Computed values

1. Cs2Pb2ClBr5 (Fmm2): PBEsol E_form -1.46 eV per atom
2. tetragonal LaAl6 (P4/nbm, #125): PBE (remark: doubtful: it includes the strain energy of another functional's geometry) E_form -0.21 eV per atom
3. cubic V6Ni6B (Fd-3m, #227): PBE E_form -0.14 eV per atom
4. cubic Ce2CoZrO6 (Fm-3m, #225): PBE E_form -2.62 eV per atom
5. Cr4GaTlC2 (P-6m2): RPBE (remark: doubtful: it includes the strain energy of another functional's geometry) E_form 0.11 eV per atom
6. TaSiC2 (R3m): PBEsol E_form 0.11 eV per atom
7. cubic ordered AgBr0.75Cl0.25 (Pm-3m, #221): PET-MAD-S 1.6 (machine-learned potential) E_form -0.56 eV per atom
8. cubic K3RbNa4S4 (P-43m, #215): PBE (remark: doubtful: it includes the strain energy of another functional's geometry) E_form -0.98 eV per atom
9. GeSiC2 (P3m1): SevenNet-l3i5 (machine-learned potential) E_form 0.08 eV per atom
10. Pt4Bi7Sb (R3): MACE-MPA-0 (machine-learned potential) E_form -0.29 eV per atom
11. willemite-II Si3N4: PBE (remark: doubtful: it includes the strain energy of another functional's geometry) E_form -1.01 eV per atom; vs experiment: Si3N4 (P63): formation enthalpy -828 kJ/mol, or -1.226 eV/atom (powder, 298.15 K, fluorine combustion calorimetry)
12. trigonal PdPtSbPb (P3m1, #156): PBE E_form -0.34 eV per atom
13. orthorhombic KSbCuO3 (Imm2, #44): PBE E_form -0.83 eV per atom
14. PtCdPb (P-43m): PBE E_form -0.20 eV per atom
15. rhombohedral AuIn (R-3m, #166): SevenNet-0 (machine-learned potential) (remark: doubtful: it relaxed to a cell whose proportions differ from the given one's by over 8%) E_form -0.15 eV per atom; vs experiment: AuIn (phase not stated): formation enthalpy -10.8 kcal/mol (298.15 K)
16. monoclinic FeCo2NiB2 (Cm, #8): PET-OMat-S (machine-learned potential) E_form -0.26 eV per atom
17. rhombohedral MnZrO3 (R-3, #148): WC (remark: doubtful: it includes the strain energy of another functional's geometry) E_form -2.70 eV per atom
18. orthorhombic Cs2Au2Br5I (Fmm2, #42): PET-MAD-S 1.6 (machine-learned potential) E_form -1.14 eV per atom
19. cubic Mn3ZnC (Pm-3m, #221): LAK (remark: doubtful: it includes the strain energy of another functional's geometry) E_form 0.13 eV per atom
20. tetragonal LuHf2TaO8 (I-4, #82): r2SCAN E_form -3.68 eV per atom
21. cubic ordered Mg0.5Cd0.5Ag (Fm-3m, #225): PBE E_form -0.17 eV per atom
22. hexagonal WMoP2Cl2 (P-6m2, #187): PET-OMat-S (machine-learned potential) (remark: doubtful: it includes the strain energy of another functional's geometry) E_form -0.04 eV per atom
23. monoclinic Fe2Co2Pd3Ni (P2/m, #10): PET-OMat-S (machine-learned potential) E_form 0.00 eV per atom
24. trigonal ordered CdSe0.5Te0.5 (P3m1, #156): MS2 E_form -0.47 eV per atom
25. rhombohedral ordered In0.5Ga0.5O (R3m, #160): rev-vdW-DF2 E_form -1.43 eV per atom
26. monoclinic NbCrB7C (Pm, #6): PBEsol E_form -0.08 eV per atom
27. orthorhombic Hf3VCN3 (Amm2, #38), FM spin arrangement: r2SCAN (remark: doubtful: it includes the strain energy of another functional's geometry) E_form -1.65 eV per atom
28. cubic perovskite CaTiO3: r2SCAN E_form -3.38 eV per atom; vs experiment: CaTiO3 (Pnma): formation enthalpy -1661 kJ/mol (298 K, Kubaschewski's thermochemical tables)
29. trigonal TiAgAl2 (P3m1, #156): SevenNet-l3i5 (machine-learned potential) E_form -0.10 eV per atom
30. hexagonal LiGaSe2 (P-6m2, #187): LAK (remark: doubtful: it includes the strain energy of another functional's geometry) E_form -0.42 eV per atom
31. Cd2MnS2Se (P3m1): SevenNet-l3i5 (machine-learned potential) (remark: not the ground state) E_form -0.58 eV per atom
32. tetragonal WGeNi (I4mm, #107): SevenNet-l3i5 (machine-learned potential) E_form 0.09 eV per atom